Crystal & Space group & Method & Formation energy from the elements [eV per atom] & lab value \\
\hline
rock-salt silver(I) bromide & Fm$\bar{3}$m, No. 225 & HSEsol & -0.45 & formation enthalpy -100.37 kJ/mol (298 K) \\
Na5Al3F14 & P4/mnc & BEEF-vdW & -3.36 & formation enthalpy -3.57 eV/atom (298 K, thermochemical tables) \\
sodium triborate & P2$_1$/c, No. 14 & rev-vdW-DF2 & -2.48 & formation enthalpy -2299.1 kJ/mol (monoclinic, 298 K) \\
Pd$_2$In$_3$ & P$\bar{3}$m1, No. 164 & r2SCAN0 & -0.72 & formation enthalpy -285 kJ/mol (at 300 K, by direct drop calorimetry) \\
orthorhombic LaInO3 & Pnma & DFT-HSE06 & -2.61 & - \\
indium(III) hydroxide & R$\bar{3}$, No. 148 & r2SCAN0 & -1.40 & In(OH)3 (Im-3): formation enthalpy -895 kJ/mol (298 K) \\
chalcopyrite AgFeSe$_2$ & I$\bar{4}$2d, No. 122 & DFT-r2SCAN & -0.32 & - \\
α-tungsten disilicide & - & r2SCAN+D3 & -0.38 & formation enthalpy -91.8 kJ/mol \\
TlAgTe$_2$ & I$\bar{4}$m2, No. 119 & BLYP & -0.05 & formation enthalpy -71.51 kJ/mol (298 K, EMF) \\
Ni2TiIn & Fm-3m & vdW-DF-cx & -0.38 & formation enthalpy -114 kJ/mol, or -0.2954 eV/atom (298 K, direct reaction calorimetry) \\
Y3Fe5O12 & Ia-3d & revPBE & -2.05 & formation enthalpy -4980 kJ/mol (cubic garnet, powder, 298 K, oxide melt drop solution calorimetry) \\
GdPd3 & Pm-3m & HSE06+D3 & -1.04 & formation enthalpy -319 kJ/mol, or -0.826 eV/atom (powder, direct synthesis calorimetry) \\
iridium trisilicide & P6$_3$mc, No. 186 & r2SCANh & 0.07 & - \\
NiO & Fm-3m & PET-OMATPES (a learned potential that was trained on r2SCAN), at its own relaxed structure and not DFT's & -1.08 & formation enthalpy -239.7 kJ/mol (rocksalt, 298 K) \\
B1 zirconium monocarbide & - & revTPSS & -0.99 & formation enthalpy -197 kJ/mol (cubic) \\
rock-salt PbSe & Fm-3m & r2SCAN, corrected for spin-orbit coupling & -0.57 & formation enthalpy -99.5 kJ/mol (298.15 K, recalculated from 473-573 K data, electrochemical cell) \\